Crystal	Space group	Case	measured	Theory	Remark	Result
Sb2SeTe2	R3m	-	-	MACE-MPA-0+D3(BJ) (machine-learned potential)	-	second-order elastic constant C44 26.60 GPa; ν (Hill average) 0.294
β-Co	-	-	Co (P63/mmc): plasma energy 3.97 eV (Drude fit by eye to infrared optical constants), product of resistivity and mean free path 12.2 10⁻¹⁶ Ω m² (film, by Fuchs' model, Fuchs-Sondheimer fit of resistivity against thickness); Co (cubic close-packed (fcc), nanocrystalline, Fm-3m): ordered moment 1.8 μB (film, 21.6 nm, for Co, 300 K, SQUID magnetometry)	DFT-PBE	-	DOS near EF (about ±0.2 eV) 1.122 states/eV per atom; average vF 3.805 10⁵ m/s; electron spin polarization in an energy window around EF -73.60 %; maximum spin magnetic moment on a single atom 1.670 μB; polarization-averaged intraband plasma energy 7.584 eV; bulk resistivity × MFP, directional mean 4.433 10⁻¹⁶ Ω m²
In2SbBi	P4mm	P = 6 GPa	-	revPBE	doubtful	average vF 7.572 10⁵ m/s
Li3Cd	Fm-3m	constrained to the Li3Pt lattice	-	DFT-PBE	-	DOS near EF (about ±0.2 eV) 0.383 states/eV per atom; average vF 8.478 10⁵ m/s
K2OsCl5Br	I4mm	biaxially strained by +3% in the (001) plane, cell otherwise fixed	-	DFT-PBE	-	magnetic moment 0.22 μB/atom
cubic Cs3AlF6	Fm-3m	+0.5% uniaxial deformation along [110]	-	PBE0@PBE	-	calculated minimum direct band gap 9.600 eV
HfTi3N4Cl4	Cmm2	-	-	PBE+D3(BJ)	doubtful	effective mass of electrons 0.43 mₑ
Mo3Mn3IrPt	Pm	biaxially strained by +3% in the (001) plane	-	DFT (LDA)	-	lattice constant a 5.497 Å; cell parameter along the b axis 4.338 Å; lattice constant c 5.303 Å; density ρ 12.84 g cm⁻³; mean NN distance 2.530 Å; min. Mo–1NN distance 2.479 Å
HgZnSiS4	I-4	constrained to the HgZnSiSe4 lattice	-	PET-OMAD-S (machine-learned potential)	-	bulk elastic modulus 26 GPa
ScYGa2N4	R3m	-	-	PBE+rVV10L	-	reciprocal of the direction-averaged inverse hole effective mass 0.480 mₑ
tausonite (SrTiO3)	-	-	formation enthalpy -1680.7 kJ/mol, or -3.4839 eV/atom (298 K)	SevenNet-0 (machine-learned potential)	-	heat of formation -3.18 eV per atom
Mo3VS8	Imm2	-	-	PBE+D3(BJ)	-	DOS near EF (about ±0.4 eV) 0.244 states/eV per atom
In3GaBi4	P-43m	-	-	PET-MAD-S 1.6 (machine-learned potential)	-	heat of formation -0.07 eV per atom
ErGdIr2Ge4	Immm	-	-	PBE+U	-	heat of formation -0.77 eV per atom
Zn5Se2Te3	I-4m2	-	-	DFT-PBE	-	atomic volume 27.0 Å³ per atom
SiGe	R3m	-2% biaxial strain in the (11-20) plane	-	DFT-HSE06	-	calculated minimum direct band gap 1.317 eV
Co2Ni2GeSi3	Pm	biaxially strained by -1.5% in the (100) plane	-	DFT-PBE	-	DOS near EF (about ±0.2 eV) 0.342 states/eV per atom
PdMn	Pm-3m	on the lattice of NiMn	-	DFT-r2SCAN	-	magnetic moment 2.20 μB/atom
Ca2MgHgN2I2	Cmm2	-	-	PET-OMat-S (machine-learned potential)	-	lowest ω_opt(Γ) (< 0 if imaginary) 47.56 cm-1
GaAl2As3	P3m1	biaxially strained by +1.2% in the (0001) plane	-	GW (G₀W₀@PBE)	-	calculated minimum direct band gap 1.559 eV
YSi2TaO8	I-4m2	-1% uniaxial deformation along [100]	-	HSE06@PBE	-	calculated E_gap 5.35 eV
EuCu	Pm-3m	-	-	DFT-PBE	without LO-TO splitting	top zone-centre optical mode 119 cm-1
Ag2Ga2SeS3	P1	biaxially strained by +2.4% in the (001) plane, cell otherwise fixed	-	DFT-PBEsol	-	mean NN distance 2.361 Å; min. Ga–1NN distance 2.188 Å; longest Ga–X distance (X = first-shell neighbor) 2.632 Å
PtNi2	Immm	-	-	DFT-PBE	-	magnetic moment 0.58 μB/atom